DFT results

AlZnCuSc (space group F-43m); DFT-r2SCAN; electrical resistivity at 300 K: 9.9 uOhm cm
CrNa2OCl5 (space group Cm); DFT-PBEsol (remark: without LO-TO splitting); maximum zone-center phonon frequency (no LO-TO splitting): 1007 1/cm
Ba3Ti2S7 (space group I4/mmm); vdW-DF-cx (remark: doubtful: it includes the strain energy of another functional's geometry); formation energy per atom: -1.94 eV/atom
SrLaGa2 (space group Amm2); DFT-PBEsol; min. optical phonon freq. at Γ (imag. as negative): 80.68 1/cm; dimensionless electron–phonon coupling λ_el-ph: 0.730; electron mean free path at 300 K: 1.805 nm
Ir2RuW (space group I4/mmm); DFT-r2SCAN; phonon contribution to the basal-plane electrical resistivity at 300 K: 19.23 uOhm cm; phonon contribution to the c-axis resistivity at 300 K: 13.76 uOhm cm; dimensionless electron–phonon coupling λ_el-ph: 0.520; electron mean free path at 300 K: 6.657 nm
KRbLaYTe4 (space group P2/m); DFT (LDA) (remark: doubtful); electron band mass: 0.45 m₀
BeZnSe2 (space group R3m), +3% uniaxial strain along [0001]; HSE06+BSE; real part of the complex refractive index at 589 nm with excitonic effects: 2.751
Sn2HfS6 (space group R-3); DFT-r2SCAN (remark: doubtful: it includes the strain energy of another functional's geometry); formation energy per atom: -0.90 eV/atom
rutile VO2 (space group P42/mnm); DFT-r2SCAN (remark: doubtful); min. optical phonon freq. at Γ (imag. as negative): -292.3 1/cm
Pd2Nb (space group Cmcm), on the lattice of NbNi2; DFT-HSE06; density of states within about 0.2 eV of the Fermi energy: 0.550 states/eV per atom
Hg3Cd2STe4 (space group Cm), -2.4% uniaxial strain along [010]; DFT (LDA); calculated band-gap energy: 0.00 eV
Al2SSe2 (space group Imm2), on the lattice of Ga2SSe2; DFT-HSE06; calculated direct band gap: 3.285 eV
lithium indium disulfide (space group P3m1); DFT-PBEsol (remark: without LO-TO splitting); maximum zone-center phonon frequency (no LO-TO splitting): 391 1/cm; vs measured: LiInS2 (Pna21): highest zone-centre phonon = 400.4 cm⁻¹ (single crystal, polarized infrared reflectivity fit)
CaBaF2 (space group R-3m); DFT-HSE06; formation energy per atom: -3.01 eV/atom
discandium carbide (space group R-3m); MS-B86bl; density of states within about 0.4 eV of the Fermi energy: 0.595 states/eV per atom
SbAsOS2 (space group Cmc21); BEEF-vdW (remark: doubtful: it relaxed to a cell whose proportions differ from the given one's by over 8%); atomic volume: 23.6 Å³/atom
BeMgSe2 (space group P-4m2); DFT (LDA); atomic volume: 20.7 Å³/atom
AlFe2La2SiC (space group Cm); DFT-HSE06; atomic volume: 18.1 Å³/atom
Sn2Ge2STe3 (space group R3m); PET-OMat-S (machine-learned potential); shear modulus (VRH average): 16.06 GPa; Hill-averaged Young's modulus: 40.81 GPa; c11: 64.24 GPa; c12: 21.02 GPa; c13: 20.76 GPa; c33: 30.80 GPa
ZnCu2Cl4 (space group P-42m); DFT-PBEsol; ε_s: 6.5
CGSe (space group Pm), at 0.5 GPa; HSE06+D3(BJ) (remark: doubtful); atomic volume: 19.7 Å³/atom; vs measured: CuGaSe2 (I-42d) at ambient pressure: volume = 21.76 Å³/atom (293 K, diffraction)
beryllium arsenide (space group P63/mmc); DFT-HSE06; calculated direct band gap: 2.769 eV
Ag2Te (space group P212121); DFT-r2SCAN; shear modulus (VRH average): 16.33 GPa; Hill-averaged Young's modulus: 44.64 GPa; ν_H: 0.366; polycrystalline longitudinal sound velocity: 3.081 km/s; isotropic aggregate V_S: 1.414 km/s
bct indium metal; r2SCAN+SOC; density of states within about 0.2 eV of the Fermi energy: 0.394 states/eV per atom; ⟨v_F⟩: 16.65 10⁵ m/s; ħω_p (directional average): 10.54 eV; free-carrier plasma energy in the ab plane: 10.48 eV; Drude plasma energy ħω_p along the c axis: 10.65 eV; bulk resistivity × MFP, directional mean: 7.553 10⁻¹⁶ Ω m²; vs measured: plasma energy = 10.9 eV (unrestricted Drude plus two-Lorentz fit)